Computed values

## zirconium oxide (ZrO<sub>2</sub>) (space group C2/m), neutral Zr vacancy (site 2 of 2), supercell of 36 atoms
HSE06 results
remark: doubtful: two programs disagree under PBEsol
calculated width of the largest electronic gap close to E<sub>F</sub>: 2.717 eV
total magnetic moment per cell: 4 Bohr magnetons
maximum local spin moment: 0.862 Bohr magnetons
measured: undoped ZrO2 (phase not stated): band gap 5.8 eV (indirect)

## SrTiSi<sub>2</sub>O<sub>7</sub> (space group Cmcm)
HSE06 results
calculated width of the largest electronic gap close to E<sub>F</sub>: 5.817 eV
calculated electronic gap between occupied and empty levels: 5.817 eV

## Al<sub>6</sub>P<sub>3</sub>As<sub>2</sub>Sb (space group Cm)
DD-r²SCANH results
calculated width of the largest electronic gap close to E<sub>F</sub>: 1.779 eV
calculated electronic gap between occupied and empty levels: 1.779 eV

## ZnSiO3 (space group R3m)
LMBJ results
calculated width of the largest electronic gap close to E<sub>F</sub>: 4.098 eV
calculated electronic gap between occupied and empty levels: 4.098 eV

## Hf<sub>3</sub>ZrS<sub>3</sub>Se<sub>5</sub> (space group P1), substitutional Br impurity at the Se site (site 1 of 5), site fraction 1/10
B3LYP results
calculated width of the largest electronic gap close to E<sub>F</sub>: 0.972 eV
calculated electronic gap between occupied and empty levels: 0.000 eV

## HgZn4S2Te3 (space group R3m)
HSE06 results
calculated width of the largest electronic gap close to E<sub>F</sub>: 0.275 eV
calculated electronic gap between occupied and empty levels: 0.275 eV

## monoclinic AgCNS, substitutional B impurity at the C site, site fraction 1/8
rMS-RPBEl results
calculated width of the largest electronic gap close to E<sub>F</sub>: 2.476 eV
calculated electronic gap between occupied and empty levels: 0.000 eV
measured: AgCNS (C2/c): band gap 3.4 eV (powder, nanostructure, diffuse reflectance)

## rubidium scandium indium chloride (RbScIn<sub>2</sub>Cl<sub>6</sub>) (space group R3)
HSE06 results
calculated width of the largest electronic gap close to E<sub>F</sub>: 3.877 eV
calculated electronic gap between occupied and empty levels: 3.877 eV

## Ga<sub>5</sub>AlAs<sub>4</sub>Sb<sub>2</sub> (space group Pmm2)
DD-r²SCANH results
calculated width of the largest electronic gap close to E<sub>F</sub>: 0.981 eV
calculated electronic gap between occupied and empty levels: 0.981 eV

## Cd5S3Se2 (space group C2)
evGW@r²SCAN results
calculated width of the largest electronic gap close to E<sub>F</sub>: 1.674 eV
calculated electronic gap between occupied and empty levels: 1.674 eV

## TiPt<sub>3</sub>S<sub>3</sub>Se<sub>5</sub> (space group Cm), substitutional Te impurity at the Se site (site 5 of 5), site fraction 1/10
Hartree-Fock results
calculated width of the largest electronic gap close to E<sub>F</sub>: 5.383 eV
calculated electronic gap between occupied and empty levels: 5.383 eV

## BaZrO3 (space group Imma), Bi substituting for Zr, 1 in 8
r²SCAN results
remark: doubtful: the moment doesn't fit the electron count, so bands are partly filled on this k-mesh
calculated width of the largest electronic gap close to E<sub>F</sub>: 1.267 eV
calculated electronic gap between occupied and empty levels: 0.000 eV
measured: undoped BaZrO3 (cubic perovskite, Pm-3m): band gap 5.3 eV